Computed values

BeZn3Se4 in P-43m, no. 215 by r²SCAN+rVV10 → E_form -0.84 eV per atom
half-Heusler PtScSb(331) slab by r²SCAN+rVV10 (remark: may be polar) → specific surface energy 1.70 J/m^2
K2CuTaSe4 in Fddd by r²SCAN+rVV10 → max. Brillouin FOM (n⁷p²/ρv) 1345.8 10⁻⁹ m² s/kg, pressure derivative of the average refractive index (dn/dP) 56.86 10⁻³ per GPa, stress-optical constant C_max 21.5 per TPa, highest AO figure of merit for longitudinal acoustic waves 132.37 10⁻¹⁵ s³/kg
L10 TiGa in P4/mmm by anisotropic Eliashberg theory in PBEsol → superconducting transition temperature from anisotropic Eliashberg theory 0.5 K
Hg2MgCe in Fm-3m, no. 225 by PET-OMat → thermal pressure coefficient at 300 K from a machine-learning potential 3.09 MPa/K
La3Ga in P63/mmc by PBE → atomic volume 30.2 A^3/atom
Hf2AuH2 in I4/mmm by r2SCAN → E_form -0.50 eV per atom
Al3Mg in Pm-3m, no. 221 by r2SCAN → E_form 0.01 eV per atom
PtSmSi in I4_1md, no. 109 by r2SCAN → atomic volume 20.8 A^3/atom
LuLiCs2I6 in Fm-3m, no. 225 by r²SCAN+rVV10 → bulk modulus B 18 GPa
Pt2Si in I4/mmm, no. 139 by r2SCAN → mass density 14.99 g/cm3, atomisation energy per atom 6.11 eV per atom, D(EF) 0.23 per eV per atom [expt.: density = 15.196 g/cm³ (α, ZrH2 type, at 34 at.% Si, X-ray density)]
elpasolite Cs2KAlF6 in Fm-3m by r2SCAN → net spin moment 0.00 Bohr magnetons per atom
BeNa4P2 in R-3m, no. 166 by HSE06 → calculated energy band gap 1.70 eV
Sc2Pt3Si2 in Pbam by r2SCAN → atomic volume 16.0 A^3/atom [expt.: volume = 15.87 Å³/atom (298 K, diffraction)]
BeLiAs in P4/nmm, no. 129 by r2SCAN → atomic volume 14.5 A^3/atom [expt.: volume = 14.57 Å³/atom (diffraction)]
Ba2SbI in R-3m, no. 166 by r²SCAN, of the electrons alone, at long wavelengths → Δn 0.196, RI 2.441
trigonal Rb2GeF6 by r²SCAN+rVV10 → net spin moment 0.00 Bohr magnetons per atom
half-Heusler PtYSb by r²SCAN+rVV10 → E_form -1.34 eV per atom
gamma AlTi by r2SCAN → calculated energy band gap 0.00 eV [expt.: AlTi (phase not stated): band gap = 0 eV (metallic, no gap)]
rock-salt ThGe by PBEsol, Reuss's bound at 300 K → bulk modulus in the Reuss approximation at 300 K calculated with the PBEsol functional 92 GPa
KScO2 in R-3m by HSE06 → calculated minimum direct band gap 5.89 eV
Sc2O3 in R-3c, no. 167 by HSE06 → calculated energy band gap 6.03 eV [expt.: Sc2O3 (bixbyite, Ia-3): band gap = 6.3 eV]
SnCdTl2Te4 in I-42m, no. 121 by HSE06 → calculated energy band gap 0.76 eV
PdHf2H2 in I4/mmm, no. 139 by r2SCAN → E_form -0.55 eV per atom
AgSrP in P6_3/mmc, no. 194 by Boltzmann equation in r²SCAN → directionally averaged lattice thermal conductivity κL at 300 K from the r2SCAN phonon BTE 3.79 W/mK, maximum-to-minimum directional phonon thermal conductivity ratio at 300 K from the r²SCAN functional 1.2, lattice thermal conductivity along the least conductive direction at 300 K (r2SCAN) 3.26 W/mK, average frequency-normalised phonon linewidth at 300 K (Boltzmann transport, r2SCAN) 1.3 %
WH2 in Fm-3m, no. 225 by r2SCAN → r2SCAN superconducting gap anisotropy on the Fermi surface 34 %, coherence length ξ of the defect-free superconductor 32 nm, London magnetic penetration depth of the defect-free crystal from r2SCAN 37 nm, λ⟨ω²⟩ (r2SCAN) 1697 meV², α²F-weighted log-average phonon energy from r2SCAN 12.0 meV
CdPt in P4/mmm, no. 123 by isotropic Eliashberg theory in PBEsol → Tc (isotropic Migdal–Eliashberg) 0.0 K
TaH2 in Fm-3m by PBEsol → Allen–Dynes logarithmic average frequency 15.1 meV, London penetration depth λL in the clean limit 40 nm, coherence length ξ of the defect-free superconductor 102 nm, relative spread of the superconducting gap Δk across the Fermi surface 33 %, product λ⟨ω²⟩ of EPC constant and mean square phonon frequency 1449 meV²
Cs2HfF6 in P-3m1 by r²SCAN+rVV10 → mass density 5.48 g/cm3, decomposition energy ΔEd (compound minus competing phases) -40 meV/atom, atomisation energy per atom 5.27 eV per atom
K2SiF6 in P-3m1, no. 164 by PBEsol, of the electrons alone → RI 1.420, Δn 0.013 [expt.: K2SiF6 (I1_1 type, Fm-3m): refractive index = 1.3391 (at 589 nm)]
K2MgC2O6 in R-3m, no. 166 by r2SCAN → net spin moment 0.00 Bohr magnetons per atom
CoCeSi2 in Cmcm, no. 63 by r2SCAN (remark: the magnetic order is undecided) → maximum magnetic moment on an individual atom 0.35 μ_B, saturation magnetization 0.00 T, magnitude of the spin polarisation of the Fermi-level density of states 0.0 %, E(lowest non-FM order) − E(FM) -2 meV per magnetic atom